Simulation summary

According to r2SCAN + spin-orbit coupling, C13H19NO3 [P-1] has a valence-band spin-splitting energy of 0.00 meV, a linear-in-k valence-band spin-splitting parameter of 0.00 eV Å, a SOC-induced conduction-band spin splitting of 0.00 meV and a conduction band spin splitting parameter α_c of 0.00 eV Å.
According to r2SCAN + spin-orbit coupling, B1 CaTe has a spin-orbit split-off energy of 0.88 eV, a valence-band spin-splitting energy of 0.00 meV, a linear-in-k valence-band spin-splitting parameter of 0.00 eV Å, a SOC-induced conduction-band spin splitting of 0.00 meV and a conduction band spin splitting parameter α_c of 0.00 eV Å.
According to r²SCAN, Ge4Sn2V6Y [P6/mmm, hexagonal] has an electric field gradient (EFG) V_zz at yttrium nuclei of -2.77 ×10²¹ V/m², an asymmetry parameter η of the Y EFG tensor of 0.00, an electric field gradient (EFG) V_zz at vanadium nuclei of 5.22 ×10²¹ V/m², an asymmetry parameter η of the V EFG tensor of 0.81, an absolute value of eQV_zz/h at the vanadium nucleus of 6.56 MHz and a highest zero-field quadrupole resonance frequency of the V nuclei of 1.31 MHz.
According to r²SCAN, Ga4Pd3TiY2 [P-4m2, tetragonal] has a resistivity × MFP, worst axis of 22.5 ×10⁻¹⁶ Ω m².
At the r2SCAN+rVV10 level, (H3O)HSO4 [P21/c] shows a hole effective mass at 7 degrees from the crystallographic c direction of 9.1 m₀, a hole effective mass along b of 20 m₀ and a hole effective mass at 7° from the a* axis of 45 m₀.
According to r2SCAN+U, F4MnV [Cmmm, orthorhombic] has a 11 component of the elastic stiffness tensor in Voigt notation of 173 GPa, a 12 component of the elastic stiffness tensor in Voigt notation of 21.3 GPa, a 13 component of the elastic stiffness tensor in Voigt notation of 78.5 GPa, a 22 component of the elastic stiffness tensor in Voigt notation of 195 GPa, a 23 component of the elastic stiffness tensor in Voigt notation of 77.5 GPa and a 33 component of the elastic stiffness tensor in Voigt notation of 185 GPa.
At the r²SCAN level, Gd3OZn [Pm-3m, cubic] shows a normalized volume derivative of the magnetic moment, (V/M)(dM/dV) of 0.10 and a bulk modulus B of 79.2 GPa.
According to r²SCAN, Ag2PSe4 [Cmcm, orthorhombic] has a shear modulus of elasticity of 9.7 GPa, a Young's modulus of elasticity of 26.7 GPa, a Poisson's ratio of 0.37, a mass density of 5.52 g/cm^3, a bulk modulus B of 33.8 GPa and a Ranganathan–Ostoja-Starzewski anisotropy index of 0.41.
According to r²SCAN, HfZrTiPd4As4 [Pm] has a N(E_F) with SOC of 0.13 per eV per atom.
At the r2SCAN + spin-orbit coupling level, C9H18AgClN6S3 [R3c, rhombohedral] shows a valence-band spin-splitting energy of 0.00 meV and a SOC-induced conduction-band spin splitting of 0.00 meV.
According to r2SCAN+U+rVV10, Br4PbV [C2/m, monoclinic] has an in-plane electron effective mass of 0.96 m₀, a density of states effective mass for electrons of 2.0 m₀, an effective density of states in the conduction band at room temperature of 6.8e+19 cm^-3, an energy separation to the next conduction band of the same spin of 0.49 eV, an energy distance to the bottom of the conduction band of opposite spin of 0.05 eV and an effective hole mass of 3.6 m₀.
According to r²SCAN, Mg3Pd12Al [P4/mmm] has a volume per atom of 15.0 Å3/atom.
According to r2SCAN shifted to the HSE06 gap, B2Dy2Na2O10Te [P2_1/c, monoclinic] has a 589 nm index of refraction with vibration direction nearly normal to (001) of 1.77, a RI at 589 nm (along b) of 1.77 and a refractive index at 589 nm for light polarized at 5° to a of 1.79.
At the r²SCAN level, CuMn4N2Zn [Amm2, orthorhombic] shows an average Bader volume of Mn of 10.5 Å3, an average Bader volume of Cu of 15.3 Å3, an average Bader volume of Zn of 15.7 Å3 and an average Bader volume of N of 9.8 Å3.
At the r2SCAN+rVV10 level, C10H10N12NiO2 [P21/c] shows a 3d orbital population per Ni atom (occupied states) of 8.3, a Ni 3d-band center vs. VBM (occupied states) of -1.49 eV, a 2p orbital population per C atom (occupied states) of 2.4, a C 2p-band center vs. VBM (occupied states) of -5.55 eV, a 2p orbital population per O atom (occupied states) of 5.1 and an O 2p-band center vs. VBM (occupied states) of -4.62 eV.
At the r²SCAN level, ScRuPtZn [Pmmm] shows a formation energy from the elements of -0.71 eV per atom.
According to r²SCAN, CaO3Rh [P2_1/m, monoclinic] has a 44 component of the elastic stiffness tensor in Voigt notation of 86.1 GPa, a 55 component of the elastic stiffness tensor in Voigt notation of 47.2 GPa, a 66 component of the elastic stiffness tensor in Voigt notation of 72.2 GPa, a 15 component of the elastic stiffness tensor in Voigt notation of -8.3 GPa, a 25 component of the elastic stiffness tensor in Voigt notation of -0.5 GPa and a 35 component of the elastic stiffness tensor in Voigt notation of -0.5 GPa.
At the HSE06 level, KSr(CO3)F [P-6m2] shows a calculated energy gap of 5.91 eV. In experiments on it, the optical gap is 6.36 eV (single crystal, UV transmission cut-off wavelength).
According to r²SCAN, Ca3MgZn [Cmcm, orthorhombic] has an electric field gradient (EFG) V_zz at magnesium nuclei of -0.11 ×10²¹ V/m², an asymmetry parameter η of the Mg EFG tensor of 0.18, an absolute value of eQV_zz/h at the magnesium nucleus of 0.538 MHz, a highest zero-field quadrupole resonance frequency of the Mg nuclei of 0.160 MHz, an electric field gradient (EFG) V_zz at zinc nuclei of 0.51 ×10²¹ V/m² and an asymmetry parameter η of the Zn EFG tensor of 0.07.
According to HSE06, Br2PaS2 [C2/m, monoclinic] has a calculated energy gap of 1.86 eV.
At the r²SCAN level, BiGePd5 [P4/mmm, tetragonal] shows a 6s orbital population per Bi atom (occupied states) of 1.7, an E_F-referenced center of mass of the occupied Bi 6s partial DOS of -11.45 eV, a 6p orbital population per Bi atom (occupied states) of 3.1 and an E_F-referenced center of mass of the occupied Bi 6p partial DOS of -4.40 eV.
At the r²SCAN level, Ca3Mg2In3 [Immm] shows a calculated energy gap of 0.00 eV.
According to r2SCAN+U, Co2VO3(PO4) [Cm] has an electric field gradient (EFG) V_zz at cobalt nuclei of 7.95 ×10²¹ V/m², an asymmetry parameter η of the Co EFG tensor of 0.08, an absolute value of eQV_zz/h at the cobalt nucleus of 80.7 MHz, a highest zero-field quadrupole resonance frequency of the Co nuclei of 17.3 MHz, an electric field gradient (EFG) V_zz at vanadium nuclei of 8.66 ×10²¹ V/m² and an asymmetry parameter η of the V EFG tensor of 0.39.
At the r²SCAN level, Ag4In2Sr3 [C2/m, monoclinic] shows an electric field gradient (EFG) V_zz at indium nuclei of 10.6 ×10²¹ V/m², an asymmetry parameter η of the In EFG tensor of 0.57, an absolute value of eQV_zz/h at the indium nucleus of 198 MHz and a highest zero-field quadrupole resonance frequency of the In nuclei of 32.1 MHz.